First-principles data

* GdBiO₃ in Cc: HSE06 calculated smallest direct band-gap energy Eg,dir 2.91 eV [experiment: GdBiO3 (fluorite-type cubic, Fm-3m): band gap 2.25 eV (powder, UV-Vis diffuse reflectance)]
* K₂SnTe₃ in C2/m: r2SCAN volume 45.2 Å^3/atom [experiment: K2SnTe3 (Cmce): volume 36.01 Å³/atom (170 K, diffraction)]
* CuGaO3 in Immm: r2SCAN D_calc 5.63 g/cc, energy relative to the most stable decomposition products 170 meV per atom, energy of cohesion 4.24 eV/atom, D(EF) 0.09 per eV per atom
* SrGa₄O₇ in P6₃/m: r2SCANh volume 12.3 Å^3/atom [experiment: SrGa4O7 (C2/c): volume 14.11 Å³/atom (diffraction)]
* Co3In2P4 in P21/m: r2SCAN+rVV10 D_calc 6.44 g/cc, energy relative to the most stable decomposition products 90 meV per atom, energy of cohesion 4.17 eV/atom, D(EF) 0.36 per eV per atom
* Tc₂SBr₂Cl₄ in C2/m, (001) slab: r2SCAN+rVV10 surface formation energy 0.14 J m-2
* V₃Rh₂ in I4/mmm, (107) slab: r2SCAN surface formation energy 2.49 J m-2
* NaSrRuTcO₆ in R3: r2SCAN D_calc 5.80 g/cc, energy relative to the most stable decomposition products 11 meV per atom, energy of cohesion 5.17 eV/atom
* Y₂Fe₃CoSi₄ in P-4m2: r2SCAN calculated electronic band gap 0.00 eV
* Pb₂TiVO₆ in I4mm: r2SCAN+rVV10 D_calc 7.85 g/cc, energy relative to the most stable decomposition products 8 meV per atom, energy of cohesion 5.70 eV/atom
* AuRuO₂ in P-42₁m: r2SCAN max. atomic moment 0.75 μ_B, magnetisation μ0M 0.00 T, absolute spin polarisation at the Fermi level 0.00 %
* Hf₂CuSi₃ in Amm2: r2SCAN D_calc 8.73 g/cc, energy relative to the most stable decomposition products 234 meV per atom, energy of cohesion 5.48 eV/atom, D(EF) 0.50 per eV per atom
* Ba₄MnFeTa₂O₁₂ in P4₂/mmc: r2SCAN calculated electronic band gap 0.28 eV
* ZnFeInO4 in P4/mmm: r2SCAN+U magnetic moment per atom 0.00 μ_B/atom
* MgTi₁₄O₂₅ in P1: r2SCAN+U D_calc 3.86 g/cc, energy relative to the most stable decomposition products -1 meV per atom
* Fe2PdSb6 in P21, double counting: fixed, bands: r2scan, kelvin: 400: r2SCAN+DMFT at 400 K with a fixed double counting, paramagnetic PM-state E_gap (DMFT) 0.0 eV, largest long-lived local moment along one axis in paramagnetic DMFT 0.49 μ_B, max. local √⟨m_z²⟩ (DMFT) 1.72 μ_B